Q: What does r2SCAN meta-GGA give for a 2D sheet of InGaSe2 (remark: doubtful)?
A: The electron affinity is 4.35 eV.

Q: What does DFT (PBEsol) give for Pt5AgCu3Al3 (P2/m) (-1% biaxial strain in the (100) plane)?
A: The volume is 13.7 Å³ per atom.

Q: What does DFT (PBEsol) give for LiAgCl2 (R3m)?
A: The mean electron effective mass is 0.39 electron masses.

Q: What does HSE06@PBE give for 4H-gallium nitride (started as P63mc)?
A: The calculated band gap is 2.35 eV.
Experiment gives GaN (2H, P63mc) a band gap of 3.39 eV (direct).

Q: What does r2SCAN meta-GGA give for LiRhAl2 (Fm-3m)?
A: The volume is 13.5 Å³ per atom.
Experiment gives LiRhAl2 (Fm-3m) a volume of 13.35 Å³/atom (diffraction).

Q: What does DFT (PBEsol) give for CaTaNb2O6 (Amm2)?
A: The density of states within about 0.2 eV of the Fermi level is 0.306 states/eV per atom.

Task: estimate the MACE-MPA-0 (machine-learned potential) result for Nb2CAs MAX phase (P6_3/mmc) (-1.5% biaxial strain in the (0001) plane).
Answer: volume 14.4 Å³ per atom

Q: What does SevenNet-l3i5 (machine-learned potential) give for TiSi3O8 (P3m1)?
A: The volume is 19.0 Å³ per atom.

Q: What does B3LYP give for tetragonal lead titanate (+1% biaxial strain in the (001) plane)?
A: The calculated band gap is 3.22 eV.

Task: estimate the DFT (PBEsol) result for MoNbTi2O8 (C2/m) (-3% biaxial strain in the (010) plane).
Answer: lattice constant a 9.159 Å, lattice constant b 6.050 Å, lattice constant c 4.581 Å, density 5.399 g/cm³, mean distance to the nearest neighbour 1.951 Å and shortest distance from O to its first shell of neighbours 1.947 Å

Task: estimate the DFT-LDA result for Ca3SbN (Pm-3m).
Answer: calculated smallest direct gap 0.326 eV

Q: What does DFT (PBE) give for Al3PAs2 (P3m1) (+1.5% biaxial strain in the (11-20) plane, other dimensions held)?
A: The mean distance to the nearest neighbour is 2.452 Å, the shortest distance from P to its first shell of neighbours is 2.414 Å and the longest distance from P to its first shell of neighbours is 2.458 Å.

Q: What does DFT (PBEsol) give for Pb3SnRu2O9 (P4/mmm) (+2% biaxial strain in the (100) plane)?
A: The lattice constant c is 12.20 Å, the density is 9.274 g/cm³, the mean distance to the nearest neighbour is 2.144 Å, the shortest distance from Sn to its first shell of neighbours is 1.963 Å, the longest distance from Sn to its first shell of neighbours is 2.134 Å and the strain normal to the (100) plane is -1.432 %.

Q: What does PET-OMat-S (machine-learned potential) give for tungsten phosphide (P-6m2)?
A: The formation energy is -0.41 eV per atom.

Task: estimate the RPBE+D3 result for InSbCl3I3 (P3) (on the lattice of BiSbCl3I3) (remark: doubtful).
Answer: mean electron effective mass 0.92 electron masses

Q: What does PET-OMat-S (machine-learned potential) give for CrNbN2 (R-3m)?
A: The shear modulus (Hill average) is 111.7 GPa, the Young's modulus (Hill average) is 296.8 GPa, the elastic constant C11 is 513.2 GPa, the elastic constant C12 is 237.2 GPa, the elastic constant C13 is 199.9 GPa and the elastic constant C33 is 353.9 GPa.

Q: What does DFT (PBEsol) give for IrCuAl (F-43m)?
A: The density of states within about 0.2 eV of the Fermi level is 0.453 states/eV per atom, the mean Fermi velocity is 4.958 10⁵ m/s, the shear modulus (Hill average) is 8.53 GPa, the Young's modulus (Hill average) is 25.17 GPa, the elastic constant C11 is 187.4 GPa and the elastic constant C12 is 166.2 GPa.

Task: estimate the HSE06@PBE result for Cd2SSe (P3m1).
Answer: calculated smallest direct gap 1.454 eV

Q: What does DFT (PBEsol) give for SnSiO4 (F-43m)?
A: The formation energy is -2.02 eV per atom.

Task: estimate the DFT (PBEsol) result for Fe6PtAu (P4/mmm) (+0.75% uniaxial strain along [110]).
Answer: net magnetic moment 2.02 μB per atom

Task: estimate the HSE06 hybrid DFT result for ScGa2AlO6 (R3).
Answer: calculated smallest direct gap 5.952 eV

Q: What does MACE-MPA-0 (machine-learned potential) give for Fe3CoB4 (Imm2)?
A: The shear modulus (Hill average) is 166.9 GPa, the Young's modulus (Hill average) is 410.5 GPa, the Poisson's ratio (Hill average) is 0.230, the longitudinal speed of sound in a polycrystal is 8.127 km/s, the transverse speed of sound in a polycrystal is 4.813 km/s and the elastic Debye temperature is 801.3 K.

Task: estimate the DFT (PBE) result for HfV3O8 (P-4m2).
Answer: net magnetic moment 0.25 μB per atom

Q: What does PBE0 give for Al2SbAs (P-4m2)?
A: The calculated band gap is 1.97 eV.